DFT results

LiC12 in P6/mmm, sheet, 1 layer | PBE+D3(BJ) | cleavage energy 0.3 J m-2
cubic AlF3 | DFT-PBEsol (remark: doubtful) | hole conductivity effective mass (directional harmonic mean) 2.646 m0
Heusler MnFe2Si | DFT-PBEsol | cell parameter a 5.543 Å | ρ 7.594 g/cm³ | average nearest-neighbor distance ⟨dNN⟩ 2.400 Å | shortest nearest-neighbor distance 2.400 Å [expt.: a = 5.664 Å (L2_1 full Heusler, 300 K, powder XRD)]
triclinic Cu2ZnSnSTe3 in P1, No. 1 | PET-OMat-S (machine-learned potential) | G_VRH 21.79 GPa | Young's modulus E in the Hill approximation 57.03 GPa | maximum zone-centre phonon frequency ω_max of the modelled cell 268.7 cm-1